Computed values

Zn6SeSTe4 [P3]
functional: DFT-PBE
remark: doubtful: it includes the strain energy of another functional's geometry
heat of formation: -0.53 eV per atom

Cs2PbSnCl6 [P4/mmm]
functional: DFT-PBE
heat of formation: -1.54 eV per atom

WMoS3Te [P-6m2]
functional: MACE-MPA-0 (machine-learned potential)
remark: doubtful: it includes the strain energy of another functional's geometry
heat of formation: -0.62 eV per atom

α-magnesium antimonide
functional: r2SCAN+D3(BJ)
heat of formation: -0.48 eV per atom
measured: formation enthalpy -240 kJ/mol, or -0.49 eV/atom (298 K, thermochemical tables)

AsTaO4 [Cmmm], started as Cmmm
functional: DFT-PBE
heat of formation: -1.96 eV per atom

InAlO3 [R3]
functional: DFT-PBE
heat of formation: -2.16 eV per atom

Cs2AuO4 [I4/mmm]
functional: SevenNet-l3i5 (machine-learned potential)
heat of formation: -0.40 eV per atom

GdCo4C [P6/mmm]
functional: PBE+U
heat of formation: -0.13 eV per atom

CuTaTe3 [Amm2]
functional: PET-OMAD-S (machine-learned potential)
heat of formation: 0.08 eV per atom

RuNiCu2 [R3m]
functional: DFT-PBE
heat of formation: 0.12 eV per atom

cubic perovskite PbSnO3 [Pm-3m]
functional: DFT-PBEsol
heat of formation: -1.46 eV per atom

PbGeZr2O6 [P4/mmm]
functional: SevenNet-l3i5 (machine-learned potential)
heat of formation: -2.16 eV per atom

HfTiGe2O8 [I-4]
functional: DFT-PBEsol
heat of formation: -2.55 eV per atom

Cs2Zn3N2S [P6/mmm]
functional: SevenNet-l3i5 (machine-learned potential)
heat of formation: -0.11 eV per atom

Ta5V2C6Si [R3m]
functional: DFT-r2SCAN
heat of formation: -0.62 eV per atom

Sn2BiTaO6 [P4/mmm]
functional: DFT-r2SCAN
heat of formation: -1.43 eV per atom